Compound; Symmetry; Case; Theory; Remark; Result; experiment
SrNi2TeO6; R3; at 600 K; r2SCAN+U; -; "a-axis κ_ph within one 100 nm crystallite 2.1 W/m·K; lattice contribution to the thermal conductivity along b within one grain of size 100 nm 2.1 W/m·K; lattice thermal conductivity κ_L of an individual 100 nm crystallite along the c axis 1.6 W/m·K"; -
BaTa2O6; Pbam; electrons; HSE06 with spin–orbit coupling; -; "max. power factor/τ (T = 300 K) 8.0 ×10¹⁰ W/(m K² s); max. power factor/τ (T = 600 K) 25 ×10¹⁰ W/(m K² s); max. power factor/τ (T = 900 K) 42 ×10¹⁰ W/(m K² s)"; -
1T-platinum ditelluride; -; -; PBEsol with spin–orbit coupling; -; "ħΩ_p 4.5 eV; RMS Fermi speed 0.64 ×10⁶ m/s; Allen–Dynes logarithmically averaged phonon energy 12 meV; Allen–Dynes root-mean-square phonon frequency ω_2 14 meV; λ⟨(ħω)²⟩ 69 meV²; phonon energy at which the cumulative electron-phonon coupling λ(ω) reaches half its total 14 meV"; plasma energy = 3.43 eV (in the basal plane, 10 K, Drude-Lorentz fit to infrared conductivity)
Ba2Si5N8; Pmn21; -; r2SCAN meta-GGA; -; "longitudinal e_max 0.19 C/m2; max. longitudinal piezo coefficient d 1.0 pC/N; highest shear-mode piezoelectric charge coefficient 1.7 pC/N; magnitude of the piezoelectric charge constant under hydrostatic pressure 0.1 pC/N; maximum g_33 over all directions 9.0 mV m/N; highest thickness coupling coefficient k_t² 0.1 %"; -
SrAl2Se4; Cccm; at 300 K; r2SCAN+rVV10; -; "frequency below which phonons contribute 50% of κ_L in 100 nm grains 59 cm-1; frequency below which phonons contribute 90% of κ_L in 100 nm grains 187 cm-1"; -
ZnTiTeO6; P-31c; temperature: 600 K; r2SCAN meta-GGA; -; "a-axis κ_ph within one 100 nm crystallite 1.8 W/m·K; lattice contribution to the thermal conductivity along b within one grain of size 100 nm 1.8 W/m·K; lattice thermal conductivity κ_L of an individual 100 nm crystallite along the c axis 1.5 W/m·K"; -
6H-Ba3ErRu2O9; -; -; r2SCAN meta-GGA; without LO-TO splitting; highest Γ-point phonon frequency 796 cm-1; -
yttrium bromide; R-3; -; r2SCAN+rVV10; -; distance between the nearest yttrium and bromine atoms 2.79 Å; -